DFT results

Calculations on Cd3GaN (Pm-3m, no. 221) with RPBE yield a Poisson's ratio (Voigt–Reuss–Hill average) of 0.389, an aggregate compressional wave velocity VP of 3.334 km/s, an aggregate shear-wave velocity VS of 1.421 km/s and a Debye temperature derived from elastic moduli of 173.5 K. With PBE, we obtain for Sc5In2N7 (R-3m, no. 166) ((0001) plane strained biaxially by +0.75%) an electron band mass of 0.51 m_0. Calculations on spinel MnGa2O4 with SevenNet-l3i5 (machine-learned potential) (remark: not the ground state; without LO-TO splitting) yield a highest optical phonon frequency at Γ of 660 cm-1. With r2SCAN, we obtain for WFe (Cmmm, no. 65) ((001) plane strained biaxially by -2.4%) a net magnetization of 0.00 Bohr magnetons per atom. Calculations on BaCaSn2O6 (Pm, no. 6) with MACE-MPA-0 (machine-learned potential) yield an atomic volume of 14.2 Å^3/atom. With rev-vdW-DF2, we obtain for W3VS5Se3 (P3m1, no. 156) ((0001) plane strained biaxially by +1%) a net magnetization of 0.06 Bohr magnetons per atom. Calculations on ZrTiO2S2 (Cmmm, no. 65) with PBEsol yield a ΔHf of -2.15 eV/atom. With PBE, we obtain for La2VCrO6 (P4/mmm, no. 123) a ΔHf of -2.80 eV/atom. Calculations on Bi3SbTe6 (Pm, no. 6) with GFN1-xTB (tight binding) yield an atomic volume of 30.4 Å^3/atom. Calculations on RbLaMn4As4 (C2/m) (+6.75% shear strain between [010] and [001]) with WC yield a highest spin magnetic moment among all atomic sites of 3.399 μB. Calculations on BaHgPbSe3 (P-6, no. 174) with PBE yield an atomic volume of 42.9 Å^3/atom. Calculations on MnCl2 (C2/m, no. 12) (under biaxial strain of -3% in the (001) plane, other dimensions fixed) with HSE06 yield a net magnetization of 0.00 Bohr magnetons per atom. With PBE, we obtain for rock-salt ZrN (Fm-3m) (remark: without LO-TO splitting) a highest optical phonon frequency at Γ of 477 cm-1. With bond-order (force field), we obtain for wurtzite GaAs (P63mc) (-0.75% uniaxial strain along [11-20]) a minimum optical phonon frequency ω_min at the Γ point (imaginary modes negative) of 93.16 cm-1. With r2SCAN, we obtain for AgCu2Sn (Amm2, no. 38) a density of states within about 0.2 eV of the Fermi energy of 0.246 states/eV per atom. Calculations on GaAlAsSb (P3m1, no. 156) (shear strain of +3.6% between the [1-100] and [0001] directions) with PET-OMAD-S (machine-learned potential) yield a minimum optical phonon frequency ω_min at the Γ point (imaginary modes negative) of 49.34 cm-1. Calculations on Sn4S5Se3 (Cm, no. 8) (-2.4% [010] uniaxial strain) with PBEsol yield a largest Se–ligand distance in the first coordination shell of 2.696 Å and an avg. transverse strain εT of 0.525 %. With rSCAN, we obtain for ScNbN2Br2 (P-6m2, no. 187) (keeping the ScNbN2I2 lattice) a calculated bandgap of 0.00 eV. Calculations on rhombohedral LaGaO3 (initialized in the R3c phase) with MACE-MPA-0+D3(BJ) (machine-learned potential) yield a ΔHf of -2.95 eV/atom. Experimentally, ZrO2 (phase not stated) at ambient pressure has a band gap of 5.8 eV. With HSE06@PBE, we obtain for ferroelectric orthorhombic ZrO2 (at a pressure of 7.5 GPa) a calculated bandgap of 5.99 eV. Calculations on LaSc (P4/mmm, no. 123) (under biaxial strain of +2% in the (001) plane, other dimensions fixed) with PBEsol yield a mean NN distance of 3.405 Å, a min. La–1NN distance of 3.405 Å and a largest La–ligand distance in the first coordination shell of 3.690 Å. Experiment gives YTaO4 (C2/c) at ambient pressure an optical gap of 5.0 eV (single crystal, absorption edge from Tauc plots of polarized transmittance). With HSE06@PBE, we obtain for YTaO4 (P-4m2, no. 115) (at a pressure of 2.5 GPa) a calculated smallest valence-to-conduction band gap at the same k-point of 4.794 eV. With PBE, we obtain for W2RuAl5 (P4/mmm, no. 123) (shear strain of +3.38% between the [100] and [001] directions) a density of states within about 0.2 eV of the Fermi energy of 0.561 states/eV per atom. With PBE+D3(BJ), we obtain for ScSbS3 (C2/m, no. 12) a ΔHf of -1.08 eV/atom.